Calculated properties

When CdZn4Se4Te [Cm] (on the lattice of MgZn4Se4Te) is calculated with HSE06, the theoretical bandgap is 1.88 eV.
We ran vdW-DF-cx on Ti<sub>6</sub>Nb<sub>2</sub>VZn<sub>3</sub> [Cmmm] (ε<sub>biax</sub> = +2.4% in the (001) plane) and found that its theoretical bandgap is 0.00 eV.
We ran PBEsol on Hf<sub>5</sub>NbAu<sub>2</sub> [P-4m2] and found that its theoretical bandgap is 0.00 eV.
When Al2SSe2 [Cc] (on the lattice of Ga2SSe2) is calculated with PBE0, the theoretical bandgap is 4.37 eV.
We ran HSE12s on NiMgGa [Amm2] and found that its theoretical bandgap is 0.00 eV.
When BiScF6 [R-3] is calculated with HSE06, the theoretical bandgap is 6.94 eV.
When Cd<sub>2</sub>Hg<sub>4</sub>STe<sub>5</sub> [P3m1] (+1.5% [1-100] uniaxial strain) is calculated with r²SCAN+SOC, the theoretical bandgap is 0.00 eV.
When ZnLi<sub>3</sub> [I4/mmm] is calculated with WC, the theoretical bandgap is 0.00 eV.
We ran r²SCAN+SOC on TiMo<sub>2</sub>Si<sub>2</sub>C<sub>5</sub> [R3m] and found that its theoretical bandgap is 0.00 eV.
When Mg<sub>2</sub>Au<sub>3</sub>Sb [P-3m1] (keeping the Mg<sub>2</sub>Ir<sub>3</sub>Sb lattice) is calculated with r2SCAN, the theoretical bandgap is 0.00 eV.
We ran HSEsol on marcasite iridium pernitride and found that its theoretical bandgap is 0.00 eV.
When Sc<sub>4</sub>Au<sub>4</sub>Sn<sub>3</sub>Ge [P-43m] is calculated with HSE06, the theoretical bandgap is 0.37 eV.
When LaIrSiC [P4/nmm] is calculated with LDA, the theoretical bandgap is 0.00 eV.
When Cu3PS4 [Pmn21] (-0.8% biaxial strain in the (001) plane) is calculated with HSE06, the theoretical bandgap is 2.31 eV.
We ran HSE06 on Nb2PtSi2 [Immm] (on the lattice of Nb2NiSi2) and found that its theoretical bandgap is 0.00 eV.
We ran HSEsol on Ca<sub>3</sub>PBr<sub>3</sub> [Pm-3m] (-1.5% strain along the [001] axis, no transverse cell relaxation) and found that its theoretical bandgap is 2.44 eV.
When Ca<sub>3</sub>Cd<sub>2</sub>Cu<sub>2</sub>As<sub>4</sub> [P-3m1] (ε<sub>biax</sub> = -1.5% in the (11-20) plane) is calculated with HSE06, the theoretical bandgap is 0.85 eV.
When Ca<sub>2</sub>PtAu [Fm-3m] is calculated with WC, the theoretical bandgap is 0.00 eV.
When KNaOsO<sub>4</sub> [I-4] is calculated with HSE06, the theoretical bandgap is 2.51 eV.
When Y<sub>2</sub>Ti<sub>2</sub>SiGe [Imma] is calculated with r²SCAN+SOC, the theoretical bandgap is 0.00 eV.
When BaSbAsO<sub>6</sub> [P312] (under 16 GPa pressure) is calculated with LDA, the theoretical bandgap is 3.74 eV.
When BaFe<sub>2</sub>Si<sub>2</sub>N [I4/mmm] is calculated with PBEsol+DMFT, the theoretical bandgap is 0.00 eV.
When Ca<sub>2</sub>FeCo<sub>3</sub>Si<sub>2</sub>P<sub>2</sub> [C2] (ε<sub>biax</sub> = +2.4% in the (001) plane) is calculated with HSE06, the theoretical bandgap is 0.00 eV.
We ran LDA on Ti<sub>3</sub>VC<sub>2</sub>Ge<sub>2</sub> [P3m1] and found that its theoretical bandgap is 0.00 eV.
We ran HSE06 on K2NiF4-type C2S and found that its theoretical bandgap is 6.15 eV.
When KMgRhH6 [F-43m] is calculated with r²SCAN+SOC, the theoretical bandgap is 3.40 eV.
When Pt<sub>3</sub>Pd [I4/mmm] ((001) in-plane biaxial strain of +3%, no out-of-plane cell relaxation) is calculated with AM05, the theoretical bandgap is 0.00 eV.
When Zr<sub>2</sub>TiC [P-6m2] is calculated with HSE06, the theoretical bandgap is 0.00 eV.
We ran HSE06 on GaAl<sub>2</sub>N<sub>3</sub> [P6<sub>3</sub>mc] ((0001) in-plane biaxial strain of +1%, no out-of-plane cell relaxation) and found that its theoretical bandgap is 4.46 eV. Experimentally, GaAl2N3 (alloy, P63mc) has a band gap of 4.87 eV (film, optical transmittance and reflectance).
We ran r²SCAN0 on Y2OS2 [Ibam] and found that its theoretical bandgap is 2.74 eV.
When LuGaSe2 [Pm] is calculated with HSE06, the theoretical bandgap is 0.62 eV.
When Sc<sub>2</sub>Cd [P6<sub>3</sub>/mmc] is calculated with HSE12+SOC, the theoretical bandgap is 0.00 eV.